First-principles data

NaYSi2O6 (space group No. 14) by HSE06 hybrid DFT -> calculated smallest direct gap 6.54 eV, calculated band-gap energy (incl. SOC) 6.54 eV
NaLi2MnBr6 (space group No. 1) by r²SCAN+U+rVV10 -> E_f -1.37 eV/atom
LaAgMo2O8 (space group No. 164) by r2SCAN meta-GGA -> electron effective mass m* 4.50 m0
Mg5VRh6 (space group Cmmm) by r2SCAN meta-GGA -> ħω_p 4.69 eV, vF,rms 5.04 ×10⁵ m/s, ρλ 12.2 ×10⁻¹⁶ Ω m², minimum plasma energy ħω_p 4.50 eV, maximum plasma frequency 4.94 eV, resistivity scaling figure of merit ρλ for the best axis 11.0 ×10⁻¹⁶ Ω m²
CaYPt (space group No. 62) by r2SCAN meta-GGA -> wavelength of the reflectance dip 410 nm, reflectance at the local minimum of the reflection spectrum 25 %
Hf4NiPt (space group No. 97) by r2SCAN meta-GGA -> σ_abs/V for a small spherical nanoparticle in water at λ = 400–700 nm 17 μm²/μm³, σ_abs/V for a small spherical nanoparticle in water at λ = 700–1350 nm 4.1 μm²/μm³
Ac6MoO12 (space group No. 148) by r2SCAN meta-GGA -> distance between the nearest molybdenum and oxygen atoms 1.96 Å, distance between the nearest actinium and oxygen atoms 2.42 Å
C3H4KN9O3 (space group P-1) by r²SCAN+rVV10 -> V/N 10.9 Å^3/atom; vs lab value: volume = 11.72 Å³/atom (200 K, diffraction)
Ba2Pd2Pt (space group No. 71) by r2SCAN meta-GGA -> elastic constant C11 118 GPa, elastic constant C12 59.7 GPa, elastic constant C13 36.8 GPa, elastic constant C22 106 GPa, elastic constant C23 39.2 GPa, elastic constant C33 91.4 GPa
BiMn(BO3)2 (space group No. 2) by r²SCAN+U -> distance between the nearest boron and oxygen atoms 1.35 Å, distance between the nearest manganese and oxygen atoms 1.94 Å, distance between the nearest bismuth and oxygen atoms 2.36 Å
Mg3In4Bi5 (space group No. 12) by r²SCAN+rVV10 -> σ_abs/V for a small spherical nanoparticle in water at λ = 400–700 nm 11 μm²/μm³, σ_abs/V for a small spherical nanoparticle in water at λ = 700–1350 nm 3.5 μm²/μm³
C2H8I2N4S2 (space group No. 15) by r²SCAN+rVV10 -> mean atoms-in-molecules (AIM) basin volume for C 6.5 Å3, mean atoms-in-molecules (AIM) basin volume for H 3.4 Å3, mean atoms-in-molecules (AIM) basin volume for N 15.7 Å3, mean atoms-in-molecules (AIM) basin volume for S 27.2 Å3, mean atoms-in-molecules (AIM) basin volume for I 46.7 Å3
NaPbF5 (space group No. 15) by HSE06 hybrid DFT -> calculated smallest direct gap 5.00 eV, calculated band-gap energy (incl. SOC) 4.90 eV, calculated spin-orbit-corrected direct band-gap energy 5.01 eV
Cu6AuZn (space group P-6m2) by r2SCAN meta-GGA -> Im ε_inter at ħω = 0.5 eV 68, Im ε_inter at ħω = 0.75 eV 19, Im ε_inter at ħω = 1 eV 11, Im ε_inter at ħω = 1.25 eV 12, Im ε_inter at ħω = 1.5 eV 20, Im ε_inter at ħω = 2 eV 11
CeTi2O6 (space group No. 15) by r2SCAN meta-GGA -> elastic constant C46 -12.0 GPa
MgTaSn (space group No. 129) by r2SCAN meta-GGA -> distance between the nearest magnesium and tin atoms 2.91 Å, minimum Ta–Ta interatomic distance 2.93 Å